With DFT (PBEsol), we obtain for Sb substituting for Ge in SnSiGe2 (P-4m2) (12.5% Sb) a cell parameter a of 4.169 Å, a lattice parameter c of 5.896 Å, a mean distance between the dopant and its 4 nearest neighbours of 2.715 Å and a volume change per atom of 3.680 %.
Calculations on SnGeO4 (P21/c) with DFT (PBE) yield a cell parameter a of 4.966 Å, a unit-cell parameter b of 4.970 Å, a lattice parameter c of 4.991 Å, a calculated density of 6.896 g cm⁻³, an average nearest-neighbor distance of 1.942 Å and a ∠(a, c) of the conventional cell of 93.43 deg.
Calculations on Hf$_2$SnSiO$_8$ (I-4m2) with DFT (PBEsol) yield a cell parameter a of 6.681 Å and a lattice parameter c of 6.361 Å.
With DFT (PBE), we obtain for Si substituting for Al in AlTaO4 (I41md) (1 in 6) a cell parameter a of 6.494 Å, a lattice parameter c of 5.973 Å, a mean distance between the dopant and its 6 nearest neighbours of 1.847 Å and a volume change per atom of -1.016 %.
With DFT (PBEsol), we obtain for Si-site Ge (site 2 of 4) in Ti$_3$IrSi$_4$ (Pm) (x_Ge = 12.5%) a cell parameter a of 4.930 Å, a unit-cell parameter b of 3.781 Å, a lattice parameter c of 6.152 Å, a mean distance between the dopant and its 9 nearest neighbours of 2.606 Å and a volume change per atom of 1.277 %.
With PBE+D3(BJ), we obtain for In$_2$SeS (P3m1) a cell parameter a of 3.960 Å, a lattice parameter c of 16.35 Å, a calculated density of 5.098 g cm⁻³, an average nearest-neighbor distance of 2.598 Å and an average distance d$_{avg}$ from Se to the 3 nearest atoms of 2.640 Å.
With DFT (PBE), we obtain for TiNiCuZn (P4mm) a cell parameter a of 3.050 Å, a lattice parameter c of 5.811 Å, a calculated density of 7.234 g cm⁻³, an average nearest-neighbor distance of 2.541 Å and a min. internuclear distance of 2.495 Å.
With PBE+D3(BJ), we obtain for BiSbTe3 (C2/m) a cell parameter a of 20.16 Å, a unit-cell parameter b of 4.320 Å, a lattice parameter c of 7.497 Å, a calculated density of 7.314 g cm⁻³, an average nearest-neighbor distance of 3.043 Å and a ∠(a, c) of the conventional cell of 97.04 deg.
Calculations on Pb substituting for Sn in MgCu2Sn (P63/mmc) (1 in 6) with DFT (PBE) yield a cell parameter a of 4.512 Å, a lattice parameter c of 7.816 Å, a mean distance between the dopant and its 14 nearest neighbours of 3.046 Å and a volume change per atom of 1.426 %.
With DFT (r2SCAN), we obtain for Zn-site Li in kesterite Cu$_2$ZnGeTe$_4$ (1 of 5 replaced) a cell parameter a of 6.017 Å, a lattice parameter c of 12.00 Å, a mean distance between the dopant and its 4 nearest neighbours of 2.661 Å and a volume change per atom of -0.207 %.
With DFT (PBEsol), we obtain for delafossite AgInO2 (R-3m) a cell parameter a of 3.279 Å and a lattice parameter c of 18.82 Å. In the lab, it shows a = 3.276, c = 18.875 Å (3-layer polytype, powder X-ray diffraction).
With DFT (r2SCAN), we obtain for Al-site Zn in Al$_2$Cu (P-3m1) (x_Zn = 12.5%) a cell parameter a of 2.804 Å, a lattice parameter c of 6.221 Å, a mean distance between the dopant and its 12 nearest neighbours of 2.738 Å and a volume change per atom of -0.913 %.
With DFT (PBE), we obtain for As-site Sn in SrAuAs (Cmcm) (1 in every 8, with +3% equibiaxial strain parallel to (10-10) in the ordered crystal's frame) a cell parameter a of 4.660 Å, a unit-cell parameter b of 7.730 Å, a lattice parameter c of 8.864 Å, a mean distance between the dopant and its 3 nearest neighbours of 2.703 Å and a volume change per atom of 0.312 %.
Calculations on InS (Fm-3m) with DFT (r2SCAN) yield a cell parameter a of 5.639 Å, a calculated density of 5.439 g cm⁻³, an average nearest-neighbor distance of 2.820 Å and an average distance d$_{avg}$ from S to the 6 nearest atoms of 2.820 Å. As measured, InS (Pnnm) has a density of 5.18 g/cm³.
Calculations on RuO2 (P42/mnm) (under +1% of biaxial strain in the (001) plane) with DFT (PBEsol) yield a cell parameter a of 4.511 Å and a lattice parameter c of 3.071 Å. When unstrained RuO2 (tetragonal, P42/mnm) is measured, a = 4.51, c = 3.11 Å.
Calculations on a (0001) slab of Al$_3$Ni$_2$ (thickness ≈ 10 Å) with DFT (PBEsol) yield a cell parameter a of 4.003 Å, an average nearest-neighbor distance of 2.403 Å and a vertical distance between the top and bottom atoms of 8.131 Å.